Computed values

Task: estimate the r²SCAN result for a (010)-oriented surface of Ga2Al2NP3 [Cm] (3.7 Å thin film).
Answer: surface energy per unit area 0.7 J m-2

Task: estimate the LDA result for a (110)-oriented surface of barium scandium gold telluride (BaScAuTe3) [Cmcm] (8.3 Å thin film) (remark: doubtful: it includes the strain energy of another functional's geometry).
Answer: surface energy per unit area 0.6 J m-2

Q: What does HSE give for a Ca_La[0] center in calcium lanthanum iron oxide (Ca2LaFeO6) [R-3] (40-atom cell, chemical potentials of the pure elements) (remark: not the ground state; doubtful: it includes the strain energy of another functional's geometry)?
A: The formation energy is 3.9 eV.

Task: estimate the r2SCAN+SOC result for the (100) surface of SrPd2InSi [P4/nmm] (8.7 Å film).
Answer: near-Fermi-level density of states (DOS, window half-width ≈ 0.2 eV) 0.644 states/eV per atom

Task: estimate the HSE result for a (110)-oriented surface of Ti3Fe2Pd intermetallic [P4/mmm] (6.1 Å thin film).
Answer: near-Fermi-level density of states (DOS, window half-width ≈ 0.2 eV) 0.628 states/eV per atom

Task: estimate the HSE result for a (110)-oriented surface of ScTiAg4 intermetallic [P4/mmm] (9.7 Å thin film).
Answer: near-Fermi-level density of states (DOS, window half-width ≈ 0.2 eV) 0.365 states/eV per atom, spin polarization near EF -36.98 % and highest spin magnetic moment among all atomic sites 1.585 Bohr magnetons

Task: estimate the GAM result for a V_S[0] center in eldfellite (NaFeS2O8) (36-atom cell, chemical potentials of the pure elements) (remark: not the ground state; doubtful: it includes the strain energy of another functional's geometry).
Answer: formation energy 8.0 eV

Q: What does GGA-PBEsol give for a V_O[0] center (next to 2 Ge) in Sr2CoGe2O7 [P-421m] (48-atom cell, chemical potentials of the pure elements)?
A: The formation energy is 3.4 eV.

Task: estimate the GGA-PBEsol result for a S_Se center (site 4 of 7) in ordered Pb3SnSe3.5Te0.5 [Pm] (1 out of 14).
Answer: ΔE_sub 0.0 eV

Q: What does GGA-PBEsol give for a (001)-oriented surface of platinum bismuth selenide (PtBiSe) [P213] (6.4 Å thin film)?
A: The surface energy per unit area is 0.6 J m-2.

Task: estimate the r²SCAN result for a (010)-oriented surface of alpha-Nb2C [Pnma] (4.6 Å thin film).
Answer: calculated electronic band gap 0.0 eV
Experimentally, bulk NbC0.5 (alloy, orthorhombic) has a band gap of 0 eV (a metal, no gap).

Q: What does r2SCAN+rVV10 give for the (001) surface of CoGe [Pnma] (6.0 Å film)?
A: The work function Φ is 4.8 eV.

Q: What does r²SCAN give for ScCoC2 [P4/nmm]?
A: The near-Fermi-level density of states (DOS, window half-width ≈ 0.4 eV) is 0.211 states/eV per atom.

Task: estimate the r²SCAN result for a V_Co[0] center in Fe7Co intermetallic [I4/mmm] (32-atom simulation cell).
Answer: mean outward displacement of first-shell atoms from the defect site -0.077 angstrom and largest displacement magnitude among host-lattice atoms 0.077 angstrom

Q: What does r²SCAN give for a (110)-oriented surface of ordered LaIn0.5Ga0.5 [P4/mmm] (8.0 Å thin film)?
A: The work function Φ is 3.4 eV.

Q: What does optB86b-vdW give for a W_In center in rock-salt InTe (1 out of 16) (remark: doubtful: it includes the strain energy of another functional's geometry)?
A: The ΔE_sub is 2.0 eV.

Q: What does r²SCAN give for Cr substituting for Co in Heusler MnCo2Si [Fm-3m] (1 in 16) (remark: doubtful)?
A: The cell length a is 5.604 angstrom, the average bond length at the dopant site (8 nearest neighbors) is 2.474 angstrom and the relative change in volume per atom is 1.101 %.

Q: What does HSE06+D3(BJ) give for ICl [Cmcm]?
A: The calculated largest energy gap near the Fermi level is 2.618 eV and the calculated energy of the lowest unoccupied state relative to the highest occupied state is 2.618 eV.

Task: estimate the r²SCAN result for a V_Ag[0] center in silver fluoride (AgF) [P63/mmc] (36-atom simulation cell).
Answer: mean outward displacement of first-shell atoms from the defect site 0.116 angstrom and largest displacement magnitude among host-lattice atoms 0.142 angstrom

Task: estimate the r²SCAN result for a (100)-oriented surface of LaIr2Ga2 intermetallic [P4/nmm] (6.4 Å thin film).
Answer: mean distance to the closest neighbouring atom 2.571 angstrom, geometric slab thickness excluding atomic radii 4.891 angstrom and shortest interatomic distance 2.427 angstrom

Q: What does GGA-PBEsol give for Cd substituting for In (next to 4 As) in In3Ga4P3As4 [R3m] (1 in 9) (remark: doubtful: it relaxed to a cell whose proportions differ from the given one's by over 8%)?
A: The ΔE_sub is 0.6 eV.

Task: estimate the HSE result for a Te_i[0] center in Y8GeP3Te4 [R-3m] (32-atom simulation cell).
Answer: near-Fermi-level density of states (DOS, window half-width ≈ 0.4 eV) 0.283 states/eV per atom

Q: What does GGA-PBEsol give for a V_B[0] center (site 1 of 2) in rhombohedral NdAl3B4O12 (40-atom simulation cell)?
A: The mean outward displacement of first-shell atoms from the defect site is 0.080 angstrom and the largest displacement magnitude among host-lattice atoms is 0.080 angstrom.

Task: estimate the GGA-PBEsol result for magnesium zirconium titanium oxide (MgZrTiO5) [C2/m].
Answer: softest optical mode frequency at q = 0 (negative if unstable) 69.52 cm-1

Q: What does EV93 give for ErAu2In [Fm-3m]?
A: The net magnetization is 0.7 Bohr magnetons per atom.

Q: What does SevenNet-l3i5 (machine-learned potential) give for zirconium oxide (ZrO2) [Pbcn]?
A: The mean atomic volume is 13 Å³ per atom.
In the lab, ZrO2 (P21/c) shows a volume of 11.70 Å³/atom (diffraction).

Q: What does GGA-PBEsol give for the (110) surface of Cr5Rh [P4/mmm] (8.0 Å film) (remark: doubtful)?
A: The net magnetization is 0.4 Bohr magnetons per atom.

Q: What does PBEsol+DMFT give for a Zr_Hf center in MgHfFe4 intermetallic [F-43m] (1 out of 4)?
A: The largest long-lived d-shell local moment in the paramagnetic state is 1.251 Bohr magnetons and the highest instantaneous on-site magnetic moment of the d electrons is 2.122 Bohr magnetons.

Task: estimate the BLYP result for a (100)-oriented surface of hafnium molybdenum nitride (HfMoN2) [Pnma] (5.4 Å thin film).
Answer: work function Φ 3.8 eV

Q: What does revTPSS give for Bi2S2Se [Immm] (remark: doubtful: it includes the strain energy of another functional's geometry)?
A: The heat of formation is -0.4 eV atom⁻¹.

Task: estimate the GGA-PBEsol result for Mg3SnSTeSe2 [Cm].
Answer: mean atomic volume 23 Å³ per atom

Task: estimate the r2SCAN+rVV10+SOC result for a Sn_Cu[0] center (next to 1 Au, 2 Cu and 5 Sn) in AuCu6Sn5 intermetallic [Pm] (24-atom cell, chemical potentials of the pure elements) (remark: doubtful: it includes the strain energy of another functional's geometry).
Answer: formation energy 0.4 eV